First-principles data

orthorhombic GeS (space group Pnma), sheet, 3 layers; HSE06@PBE; VBM depth below vacuum: 5.3 eV [experiment: GeS (orthorhombic layered, Pnma): ionisation energy 5.74 eV (XPS)]
In4TeSSe2 (space group Cm, #8), 2D form, 2 layers; HSE06@PBE (remark: doubtful); VBM depth below vacuum: 6.1 eV